Computed values

1. GeAs2Te4 (R-3m), -1.2% biaxial strain in the (0001) plane: rVV10 V/N 28.9 Å3/atom
2. tetragonal Cd2S4Si (I-42m, No. 121), +3% uniaxial strain along [100]: DFT (PBEsol) V/N 24.2 Å3/atom
3. orthorhombic Au2SSe3Tl2 (Amm2, No. 38), +2.4% uniaxial strain along [010]: MACE-MPA-0 (machine-learned potential) V/N 29.8 Å3/atom
4. BaCrF6 (R-3m): WC V/N 13.8 Å3/atom; vs measured: volume = 13.83 Å³/atom (diffraction)
5. SrZnCdF6 (P312): r2SCAN meta-GGA V/N 15.4 Å3/atom
6. rhombohedral OTa (R-3m, No. 166): r2SCAN+SOC V/N 11.0 Å3/atom; vs measured: OTa (Fm-3m): volume = 10.81 Å³/atom (diffraction)
7. AgLiCdO2 (P3m1): MS-PBEl V/N 13.5 Å3/atom
8. rhombohedral AlCuHf2O6 (R3, No. 146), at 8 GPa: PET-OMat-S (machine-learned potential) V/N 10.7 Å3/atom
9. monoclinic ordered Sn0.25Si0.75 (P2/m, No. 10): DFT (PBEsol) V/N 23.2 Å3/atom
10. triclinic Ag2BrCl2I (P1, No. 1): rVV10 V/N 28.0 Å3/atom
11. hexagonal ordered Mg0.5Zn0.5O (P63mc, No. 186), at 9 GPa: PET-MAD-S 1.6 (machine-learned potential) V/N 11.1 Å3/atom
12. monoclinic H2SeTe3Y2 (Pm, No. 6): rVV10 V/N 28.4 Å3/atom